| crystal | symmetry | system | experiment | theory | remark | result |
|---|---|---|---|---|---|---|
| Al4P2AsSb | P1 | neutral As-on-P antisite (site 2 of 2), 32-atom cell | - | PBE | - | mean outward shift of the defect site's first shell of neighbours 0.069 Å; largest shift of a host atom 0.075 Å |
| Ga2Nb3 | P4/mbm, #127 | point defect Hf_Nb (4-fold site), 1 out of 18 | - | PBEsol | - | density of states within about 0.4 eV of the Fermi level 0.448 states/eV per atom |
| GeSb2Se2Te2 | R3m, #160 | sheet, thickness of 2 layers | - | rev-vdW-DF2 | - | mean distance to the nearest neighbour 2.872 Å; height between the outermost atoms 24.13 Å; mean spacing of the layers 13.42 Å |
| Mg3S2Se | I-4m2, #119 | point defect Vac_Se^×, 30 atoms per supercell | - | PBEsol | - | mean outward shift of the defect site's first shell of neighbours -0.300 Å; largest shift of a host atom 0.303 Å |
| In6Ga2PAs7 | Pm | Ge substituting for As (site 2 of 7), 1 in 14 | - | LDA | doubtful: it includes the strain energy of another functional's geometry | substitution energy 1.18 eV |
| alpha-quartz SiO2 | P3221, #154 | (0001) slab, 7.3 Å thick film | SiO2 (amorphous): ionisation energy = 9.4 eV | PBE | - | ionization potential 8.23 eV |
| Cu2As | P4/nmm, #129 | (100) slab, 3.8 Å thick film | - | r2SCAN | - | density of states within about 0.2 eV of the Fermi level 0.883 states/eV per atom |
| Al2Rh | P4/mmm | neutral Rh vacancy, 24-atom cell, Al-rich | - | PBE | - | formation energy 0.69 eV |
| Pt2Si | P31m | Pd substituting for Pt (11-fold site), 1 in 18 | - | r2SCAN | - | density of states within about 0.4 eV of the Fermi level 0.176 states/eV per atom |
| Sc2AlGa3As6 | P31m | - | - | r2SCAN | - | electron effective mass 0.10 m_e |
| AlGaS3 | C2/m, #12 | (010) slab, 5.4 Å thick film | - | PBEsol | doubtful: the cells may differ in a second way, such as a distortion that only some of them made, so their differences needn't come from the stated change | ionization potential 6.01 eV |
| GeSi5N8 | I-4, #82 | point defect Vac_Si^× (site 2 of 2), 28-atom supercell, referenced to the pure elements | - | SevenNet-0 (machine-learned potential) | - | formation energy 10.23 eV |
| Pd3Ti2 | Cmcm, #63 | - | volume = 15.33 Å³/atom (diffraction) | MACE-MPA-0 (machine-learned potential) | - | volume 15.9 Å³/atom |
| FePtNi6 | P4/mmm | neutral Ni-on-Pt antisite, 32-atom cell, from the pure elements | - | TPSS | doubtful: it includes the strain energy of another functional's geometry | formation energy 0.51 eV |
| Hg2SSe | P3m1, #156 | point defect Vac_Se^×, 36-atom supercell, referenced to the pure elements | - | PBE+D3 | doubtful: it includes the strain energy of another functional's geometry | formation energy 2.07 eV |
| wolframite-type MoMnO4 | P2/c, #13 | - | - | PBEsol | not the ground state | lattice constant a 4.674 Å; lattice constant b 5.663 Å; lattice constant c 4.929 Å |
| Ta2AsP | Imm2, #44 | - | - | LDA | - | lowest optical phonon at the zone centre (negative if imaginary) 133.3 cm⁻¹ |
| AlGaBP3 | Pm | - | - | SevenNet-0+D3(BJ) (machine-learned potential) | - | shear modulus (Hill average) 35.10 GPa; Young's modulus (Hill average) 94.04 GPa; highest zone-centre vibration of the computed cell 583.0 cm⁻¹; energy of mixing from Ga2BP3 and Al2BP3 in the Pm structure 4.536 meV/atom; Poisson's ratio (Hill average) 0.340; Vickers hardness (empirical estimate) 5.300 GPa |
| tetragonal PbO | - | sheet, thickness of 2 layers | - | RPBE | - | electron affinity 1.93 eV |
| SnSi3 | P3m1, #156 | - | - | LDA | - | volume 22.8 Å³/atom |
| CdMgI4 | C2/m, #12 | - | - | LDA | - | electron effective mass 0.46 m_e |
| Li2GeO3 | Cmc21, #36 | (110) slab, 14.3 Å thick film | - | PBEsol | - | surface energy 0.92 J/m2 |
| tetragonal InTe | I4/mcm | (100) surface, 8.6 Å film | bulk InTe (I4/mcm): band gap = 0.22 eV (polycrystal, optical absorption) | HSEsol | - | calculated smallest direct gap 1.074 eV |
| BiPb4Hf4Sr4As | P1, #1 | - | - | MS2 | - | density of states within about 0.4 eV of the Fermi level 0.644 states/eV per atom |
| Mg2Li | R32, #155 | (10-10) slab, 7.9 Å thick film | - | LDA | doubtful | density of states within about 0.2 eV of the Fermi level 0.523 states/eV per atom |
| SnTe2 | Pa-3, #205 | point defect Br_Te, 1 out of 16 | - | PBEsol | - | lattice constant a 7.431 Å; mean distance from the doped site to its 4 nearest neighbours 3.121 Å; change in volume per atom -1.473 % |
| Ge3C | R3m | (11-20) surface, 3.7 Å film | - | PBE | - | electron affinity 4.09 eV |
| Sb2Se3 | Pnma, #62 | sheet, 1L | Sb2Se3 (Pnma): electron affinity = 4.15 eV | HSE06@PBE | - | electron affinity 4.12 eV |
| pyrite-type FeSe2 | - | (001) slab, 5.7 Å thick film | - | PBEsol | doubtful | mean distance to the nearest neighbour 2.289 Å; distance between the film's outermost nuclei 4.185 Å; shortest distance between two atoms 2.285 Å |
| Li3Sb | Pm-3m, #221 | point defect Li_Sb^×, 32 atoms per supercell | - | r2SCAN | - | density of states within about 0.4 eV of the Fermi level 0.239 states/eV per atom |
| NbTa2TiO8 | Imm2, #44 | (010) slab, 10.3 Å thick film | - | PBEsol | doubtful | magnetic moment 0.06 μB/atom |
| Al6C3N2 | R-3m, #166 | point defect Si_N, 1 out of 6 | - | PBE | doubtful: the moment doesn't fit the electron count, so bands are partly filled on this k-mesh | calculated widest gap near the Fermi level 0.451 eV; calculated gap between filled and empty levels 0.000 eV |